Simulation summary

We ran r2SCAN on monoclinic ordered Hf0.25Zr0.25Ti0.5Si2 (Cm, no. 8) and found that its unit-cell edge length a is 7.197 Å, its lattice constant b is 7.216 Å and its length of lattice vector c is 7.312 Å.

When orthorhombic lanthanum indate is calculated with PBEsol, the unit-cell edge length a is 5.937 Å, the lattice constant b is 8.206 Å, the length of lattice vector c is 5.696 Å, the volumetric mass density is 7.221 g/cm³, the avg. NN distance r_NN is 2.201 Å and the shortest interatomic contact is 2.156 Å. Experimentally, LaInO3 (Pnma) has a = 5.92, b = 8.2, c = 5.71 Å (polycrystal, 95% dense, powder X-ray diffraction, on the paper's own axes).

We ran PBEsol on a silicon-on-aluminum substitution in tetragonal ordered AlSb0.25As0.75 (P-42m, no. 111) (+1.5% equibiaxial strain parallel to (001), Si doping level 12.5%) and found that its unit-cell edge length a is 5.891 Å, its length of lattice vector c is 5.664 Å, its average distance from the impurity site to the 4 nearest atoms is 2.504 Å and its relative change in mean atomic volume is -0.625 %.

We ran PBE on orthorhombic ordered TiGa0.5Al0.5 (Pmmm, no. 47) and found that its unit-cell edge length a is 2.825 Å, its lattice constant b is 4.030 Å and its length of lattice vector c is 5.627 Å.

We ran PBE on a scandium-on-hafnium substitution in orthorhombic SrHfSb4 (Aem2, no. 39) (1 out of 4) and found that its unit-cell edge length a is 18.76 Å, its lattice constant b is 6.176 Å, its length of lattice vector c is 6.024 Å, its average distance from the impurity site to the 9 nearest atoms is 3.154 Å and its relative change in mean atomic volume is 0.536 %.

We ran r2SCAN on monoclinic ordered WGe0.5Si1.5 (P2/m, no. 10) and found that its unit-cell edge length a is 4.564 Å, its lattice constant b is 4.585 Å and its length of lattice vector c is 7.936 Å.

We ran PBE on an iron-on-nickel substitution in cubic nickel antimony sulfide (NiSbS) (P2_13, no. 198) (1 out of 8) (remark: doubtful) and found that its unit-cell edge length a is 5.939 Å, its average distance from the impurity site to the 6 nearest atoms is 2.424 Å and its relative change in mean atomic volume is -0.890 %.

When monoclinic ordered Ge0.125Si0.875 (Cm, no. 8) is calculated with PBEsol, the unit-cell edge length a is 14.34 Å, the lattice constant b is 3.849 Å, the length of lattice vector c is 6.652 Å, the volumetric mass density is 2.749 g/cm³, the avg. NN distance r_NN is 2.353 Å and the mean interatomic distance between germanium and its 4 nearest neighbouring atoms is 2.386 Å.

When a phosphorus-on-sulfur substitution in tetragonal ordered ZnSe0.5S0.5 (P-4m2, no. 115) (1 out of 8) is calculated with r2SCAN, the unit-cell edge length a is 3.908 Å, the length of lattice vector c is 5.523 Å, the average distance from the impurity site to the 4 nearest atoms is 2.304 Å and the relative change in mean atomic volume is 0.014 %.

We ran PBE on rhombohedral YTaC2 (R-3m, no. 166) and found that its unit-cell edge length a is 3.302 Å and its length of lattice vector c is 16.77 Å.

When stannite-type CZTS is calculated with PBE, the unit-cell edge length a is 5.468 Å and the length of lattice vector c is 10.95 Å. In experiments on Cu2ZnSnS4 (I-42m), a = 5.427, c = 10.848 Å (kesterite, powder, X-ray diffraction).

We ran PBE on an indium-on-thallium substitution in tetragonal LiPd2Tl (I4/mmm, no. 139) (1 out of 8) and found that its unit-cell edge length a is 4.190 Å, its length of lattice vector c is 7.539 Å, its average distance from the impurity site to the 12 nearest atoms is 2.842 Å and its relative change in mean atomic volume is -0.491 %.

We ran PBEsol on monoclinic KCrAs2S7 (C2, no. 5) and found that its unit-cell edge length a is 8.862 Å, its lattice constant b is 9.796 Å, its length of lattice vector c is 6.336 Å, its volumetric mass density is 2.838 g/cm³, its avg. NN distance r_NN is 2.303 Å and its conventional unit cell angle β is 98.14 deg.

When a gallium-on-zinc substitution in tetragonal ordered Mg0.5Zn0.5O (P-4m2, no. 115) (1 out of 8) is calculated with PBE, the unit-cell edge length a is 3.290 Å, the length of lattice vector c is 4.570 Å, the average distance from the impurity site to the 4 nearest atoms is 1.914 Å and the relative change in mean atomic volume is 0.834 %.

When monoclinic germania (GeO2) (C2/m, no. 12) is calculated with PBE, the unit-cell edge length a is 11.33 Å, the lattice constant b is 3.738 Å, the length of lattice vector c is 6.644 Å, the volumetric mass density is 5.124 g/cm³, the avg. NN distance r_NN is 1.818 Å and the conventional unit cell angle β is 105.5 deg. When GeO2 (phase not stated) is measured, the density is 4.228 g/cm³ (298 K).

We ran PBE on tetragonal CaBe2Ge2 (P4/nmm, no. 129) and found that its unit-cell edge length a is 4.041 Å, its length of lattice vector c is 9.891 Å, its volumetric mass density is 4.181 g/cm³, its avg. NN distance r_NN is 2.501 Å and its shortest interatomic contact is 2.303 Å. Measurements on CaBe2Ge2 (P4/nmm) find a = 4.02, c = 9.92 Å (diffraction) and a density of 4.21 g/cm³ (CaBe2Ge2 type, X-ray diffraction).

We ran PBE on L12 NbZn3 (Pm-3m) and found that its unit-cell edge length a is 3.930 Å, its volumetric mass density is 7.905 g/cm³, its avg. NN distance r_NN is 2.779 Å and its shortest interatomic contact is 2.779 Å. When it is measured, a = 3.934 Å (cubic, ordered Cu3Au-type arrangement, X-ray powder diffraction).

When an iron-on-titanium substitution in orthorhombic HfTiN (Cmmm, no. 65) (1 out of 8) is calculated with PBEsol, the unit-cell edge length a is 6.882 Å, the lattice constant b is 7.483 Å, the length of lattice vector c is 3.104 Å, the average distance from the impurity site to the 3 nearest atoms is 2.026 Å and the relative change in mean atomic volume is -1.433 %.

We ran r2SCAN on Cu2S (Cmcm) and found that its unit-cell edge length a is 3.917 Å, its lattice constant b is 6.949 Å and its length of lattice vector c is 7.149 Å.

When a chromium-on-tungsten substitution (site 2 of 2) in trigonal ordered W0.5Mo0.5S0.75Se1.25 (P3m1, no. 156) (25% Cr substitution) is calculated with rVV10 (remark: doubtful), the unit-cell edge length a is 3.288 Å, the length of lattice vector c is 25.67 Å, the average distance from the impurity site to the 6 nearest atoms is 2.421 Å and the relative change in mean atomic volume is -1.063 %.

When NaCl-type yttrium antimonide is calculated with PBE, the unit-cell edge length a is 6.205 Å, the volumetric mass density is 5.858 g/cm³, the avg. NN distance r_NN is 3.102 Å and the shortest interatomic contact is 3.102 Å. In the lab, YSb (Fm-3m) shows a = 6.165 Å (diffraction) and a density of 5.97 g/cm³ (cubic).

We ran LDA on trigonal ordered Mg0.25Cd0.25Zn0.5O (P3m1, no. 156) and found that its unit-cell edge length a is 3.272 Å, its length of lattice vector c is 10.73 Å, its volumetric mass density is 5.533 g/cm³, its avg. NN distance r_NN is 1.968 Å and its shortest interatomic contact is 1.936 Å.

We ran PBE on orthorhombic ordered W0.75Mo0.25Si2 (Cmmm, no. 65) and found that its unit-cell edge length a is 4.563 Å, its lattice constant b is 7.869 Å, its length of lattice vector c is 9.124 Å, its volumetric mass density is 8.841 g/cm³, its avg. NN distance r_NN is 2.609 Å and its shortest interatomic contact is 2.600 Å.

When a boron-on-carbon substitution in trigonal Na2PdC2 (P-3m1, no. 164) (1 out of 12) is calculated with r2SCAN, the unit-cell edge length a is 4.460 Å, the length of lattice vector c is 5.271 Å, the average distance from the dopant site to its nearest neighbor is 1.395 Å and the relative change in mean atomic volume is 1.593 %.

When a phosphorus-on-oxygen substitution (site 1 of 3) in orthorhombic tantala (Ta2O5) (Cmmm, no. 65) (10% P substitution) is calculated with PBE, the unit-cell edge length a is 3.764 Å, the lattice constant b is 13.28 Å, the length of lattice vector c is 3.950 Å, the average distance from the impurity site to the 2 nearest atoms is 2.053 Å and the relative change in mean atomic volume is -0.232 %.

We ran PBEsol on a germanium-on-silicon substitution in tetragonal TaSiAs (P4/nmm, no. 129) (+1% (001) epitaxial strain, dopant fraction 1/8) and found that its unit-cell edge length a is 3.516 Å, its length of lattice vector c is 7.819 Å, its average distance from the impurity site to the 8 nearest atoms is 2.595 Å and its relative change in mean atomic volume is 0.190 %.

When Bi substituting for Mg in MgZnSi2O6 (R3) (1 in 4) is calculated with PBEsol, the unit-cell edge length a is 4.792 Å, the length of lattice vector c is 14.52 Å, the average distance from the impurity site to the 6 nearest atoms is 2.330 Å and the relative change in mean atomic volume is 7.709 %.

We ran PBEsol on C11b Cr2Al and found that its unit-cell edge length a is 2.926 Å and its length of lattice vector c is 8.581 Å. As measured, it has a = 3.004, c = 8.646 Å (298 K).

We ran r2SCAN on monoclinic Pb3Ge8C (Pm, no. 6) and found that its unit-cell edge length a is 7.512 Å, its lattice constant b is 4.046 Å, its length of lattice vector c is 9.860 Å and its conventional unit cell angle β is 98.09 deg.

We ran PBE on an arsenic-on-germanium substitution (site 2 of 2) in trigonal GeSi5 (P3m1, no. 156) (1 out of 6) and found that its unit-cell edge length a is 3.902 Å, its length of lattice vector c is 19.09 Å, its average distance from the impurity site to the 4 nearest atoms is 2.442 Å and its relative change in mean atomic volume is -0.171 %.

We ran r2SCAN on a zinc-on-lithium substitution in orthorhombic lithium metasilicate (Li2SiO3) (Cmc2_1, no. 36) (1 out of 12) and found that its unit-cell edge length a is 9.429 Å, its lattice constant b is 5.432 Å, its length of lattice vector c is 4.728 Å, its average distance from the impurity site to the 4 nearest atoms is 2.178 Å and its relative change in mean atomic volume is 3.493 %.

We ran PBEsol on a gallium-on-silicon substitution (site 3 of 10) in rhombohedral Ge2Si5 (R3m, no. 160) (1 out of 30) and found that its unit-cell edge length a is 3.901 Å, its length of lattice vector c is 66.73 Å, its average distance from the impurity site to the 4 nearest atoms is 2.407 Å and its relative change in mean atomic volume is 0.397 %.